Simulation summary

According to HSE06@PBE, the (0001) surface plane of akimotoite (MgSiO₃) (R3̄) (4.6 Å slab) has an electron affinity χ of 1.10 eV.
According to RPBE, the ordered In₀.₅Ga₀.₅Sb₀.₅As₀.₅ (112̄0) surface (R3m) (8.8 Å slab) has an ionisation energy of 4.65 eV.
According to SevenNet-l3i5 (machine-learned potential), NaBiSeS (I4₁md) has a formation energy of -0.71 eV atom⁻¹.
According to SevenNet-l3i5+D3(BJ) (machine-learned potential), O substituting for N (site 2 of 2) in B3N2P (R32) (1 in 12) has a substitution energy of -0.61 eV.
According to DFT (LDA), Si3C2Ge (Imm2) (remark: doubtful: it includes the strain energy of another functional's geometry) has a formation energy of 0.11 eV atom⁻¹.
According to DFT (r2SCAN), CsSn₂Cl₅ (I4/mcm) has a mass per unit volume of 3.582 g/cc, a ⟨dNN⟩ of 2.748 Å, a lattice parameter a of 8.181 Å, a lattice constant c of 15.17 Å and an average distance from Cs to its 10 nearest neighbors of 3.642 Å. In the lab, it shows a = 8.153, c = 14.882 Å (diffraction structure refinement).
According to DFT (PBEsol), the CrB-type NbB (001) surface (9.5 Å slab) has a work function of 3.49 eV. Experiment gives NbB (Cmcm) a work function of 3.61 eV (298 K).
According to HSE06@PBE, 4H-SiC has a calculated electronic band gap of 3.18 eV. When it is measured, the band gap is 3.2 eV (4H, indirect).
At the hybrid DFT (HSE06) level, ordered Sc₀.₄Ga₀.₄Al₀.₂N (R3̄m) shows a calculated width of the largest electronic gap close to EF of 2.373 eV and a calculated HOMO-LUMO energy gap ΔEHL of 2.373 eV.
At the DFT (PBEsol) level, the SnSi₅ (010) surface (Imm2) (H-terminated 17.8 Å slab) shows an ionisation energy of 4.26 eV.
At the DFT (PBE) level, Ga_Si in ordered Ge₀.₅SiSn₀.₅C (Cm) (1 in every 10 substituted) (remark: doubtful: it includes the strain energy of another functional's geometry) shows a substitution energy of 0.54 eV.
At the DFT (LDA) level, Va_Ga× (site 1 of 2) in 2H epsilon-GaSe (simulation box of 32 atoms) shows a calculated HOMO-LUMO energy gap ΔEHL of 0.000 eV.
According to DFT (r2SCAN), the PbF₂ (001) surface (P4₁2₁2) (12.1 Å slab) has an ionisation energy of 6.75 eV.
According to DFT (PBEsol), Pt_Au in PdAu (R3̄m) (6.25% Pt doping, in-plane biaxial strain of +1%, (0001) orientation (pseudocubic {111})) has a lattice parameter a of 2.846 Å, a lattice constant c of 13.55 Å, a ⟨d⟩ from the doped site to its 12 NNs of 2.803 Å and an atomic volume change ΔΩ/Ω0 of -0.202 %.
At the DFT (LDA) level, a two-dimensional crystal of ordered InTe₀.₅Se₀.₅ (Cm) (1L) shows an electron affinity χ of 4.30 eV.
According to DFT (LDA), the (11-20) surface of CdZnSSe (P3m1) (8.2 Å film) has an electron affinity χ of 4.31 eV.